With GGA-PBEsol, we obtain for Au4InSb [F-43m] a ρ_calc of 14.05 g/cm^3, a ⟨dNN⟩ of 2.936 Å, a unit-cell parameter a of 7.853 Å and a mean distance between the antimony site and the 16 closest atoms of 3.292 Å. Calculations on antifluorite Li2Te [Fm-3m] with PBEsol+D3(BJ) yield a lowest zone-center optical phonon frequency (negative if imaginary) of 287.4 cm^-1. With rev-vdW-DF2, we obtain for Cr4OS3Cl4 [Pmm2] (with the lattice vectors of Cr4OS3Br4) a net spin moment of 1.00 Bohr magnetons per atom. Calculations on Zn2Bi [I4_1/amd] with GGA-PBE (remark: doubtful: it includes the strain energy of another functional's geometry) yield a formation energy per atom of 0.18 eV/atom. With r²SCAN, we obtain for cubic CsCdBr3 a bulk modulus B0 of 29 GPa. With GLLB-SC, we obtain for Al3SbAs2 [P3m1] ((0001) plane strained biaxially by -3%) an effective mass of electrons of 0.33 m₀. Calculations on ordered Sn0.5Si0.5O2 [C2] with DFT-LDA yield an effective mass of electrons of 0.58 m₀. With DFT-LDA, we obtain for Ag3Cu3Sn2 [Pm] a formation energy per atom of 0.03 eV/atom. With GGA-PBEsol, we obtain for NaTl-type LiZn [Fd-3m] a lowest zone-center optical phonon frequency (negative if imaginary) of 150.6 cm^-1. Calculations on MoReTe4 [P-6m2] with DFT-LDA yield a density of states within about 0.2 eV of the Fermi energy of 0.647 states/eV per atom and a largest local magnetic moment (spin contribution) of 0.000 μ_B. With RPBE, we obtain for an ultrathin sheet of PbSnS2 (biaxially strained in plane by +1.5%) a mh* (harmonic average over directions) of 0.475 m₀. Calculations on ordered PbTe0.5Se0.5 [Pmc2_1] (with the lattice vectors of Sn2TeSe) with rVV10 yield a ⟨dNN⟩ of 3.052 Å and a mean distance between the lead site and the 3 closest atoms of 3.083 Å. With MEAM (force field), we obtain for MnFeCo6 [P4/mmm] (-2.4% uniaxial deformation along [110], cell otherwise fixed) an energy difference ΔE with respect to the unstrained lattice of 7.041 meV atom⁻¹ and a uniaxial stress (tension positive) of -8.668 GPa. Calculations on ordered Hf0.5Zr0.5SiO4 [C222] with GGA-PBEsol yield a calculated minimum direct band gap of 3.528 eV. Calculations on BaSnTi2O6 [Imm2] with r²SCAN yield a mh* (harmonic average over directions) of 0.857 m₀. With PW91, we obtain for GaN (with the lattice vectors of AlN) a calculated minimum direct band gap of 2.511 eV. Measurements on unstrained GaN (2H, P63mc) find a band gap of 3.4 eV. With GGA-PBE, we obtain for Lu9W4Mn [P6_3/mmc] a unit-cell parameter a of 9.284 Å and a unit-cell parameter c of 8.738 Å. With PET-OMat-S (machine-learned potential), we obtain for Fe3Ni3Cd2C2 [P4mm] an elastic constant C44 of 58.13 GPa, an isotropic Poisson ratio (VRH) of 0.323, a polycrystalline longitudinal sound velocity of 5.521 km/s, a shear sound speed (polycrystalline) of 2.823 km/s and a θD from elastic constants of 416.8 K. With rVV10, we obtain for C [Fmmm] (+4.5% shear strain between [010] and [001]) a ⟨dNN⟩ of 1.426 Å, a smallest first-neighbour distance of carbon of 1.426 Å and a maximum distance from C to its first-shell neighbors of 1.427 Å. Calculations on In2Al3NP4 [R3m] (external pressure of 4 GPa) with DFT-LDA yield a volume of 19.0 A^3/atom. Calculations on ordered Li0.8Na0.2F [I4/mmm] (+3.38% [001]/[100] shear strain) with GGA-PBEsol yield an effective mass of electrons of 0.83 m₀. Calculations on Ag2In2GeS6 [Cc] (+2.25% [010]/[001] shear strain) with PET-OMat-S (machine-learned potential) yield an energy difference ΔE with respect to the unstrained lattice of 0.705 meV atom⁻¹ and a shearing stress (τ) of 0.400 GPa. Calculations on Fe2PtNi [P3m1] (on the lattice of Ru2PtNi) with DFT-LDA yield a density of states within about 0.2 eV of the Fermi energy of 1.192 states/eV per atom, a mean carrier speed at the Fermi energy of 2.518 10⁵ m/s, a spin polarization P close to the Fermi level of -66.52 % and a largest local magnetic moment (spin contribution) of 2.702 μ_B. With r²SCAN, we obtain for YRu3Al2 [P6/mmm] (remark: doubtful: it includes the strain energy of another functional's geometry) a formation energy per atom of -0.43 eV/atom. Calculations on W2TiN3 [P-6m2] with GGA-PBEsol yield a volume of 9.9 A^3/atom. Calculations on Hg2Cd2O3S [P4/mmm] with GGA-PBEsol yield a unit-cell parameter a of 3.556 Å, a ρ_calc of 9.481 g/cm^3 and a ⟨dNN⟩ of 2.309 Å. With PET-OMat-S (machine-learned potential), we obtain for BeLa2Sb2Te [P-6m2] (remark: without LO-TO splitting) a top zone-centre optical mode of 728 cm^-1. Calculations on CuPt-ordered Al0.5Ga0.5As with GGA-PBE (remark: doubtful: it includes the strain energy of another functional's geometry) yield an E − E(Pmn21) of -9.69 meV atom⁻¹. Calculations on cubic PbMoO3 with GGA-PBEsol yield a density of states within about 0.2 eV of the Fermi energy of 0.424 states/eV per atom. With GFN1-xTB (tight binding), we obtain for WS2 [P6_3/mmc] (+3% uniaxial deformation along [11-20], cell otherwise fixed) a calculated minimum direct band gap of 1.901 eV. As measured, WS2 (P63/mmc) has a smallest direct gap of 1.97 eV (roughly, as the A exciton's energy, at an unstated temperature, by spectroscopic ellipsometry, on exfoliated multilayer flakes). Calculations on Nb3WO8 [Immm] (-0.5% uniaxial strain along [010]) with GGA-PBEsol yield a calculated band-gap energy of 0.00 eV. Calculations on NbMnC [Pnc2] with SevenNet-0 (machine-learned potential) yield a volume of 11.8 A^3/atom.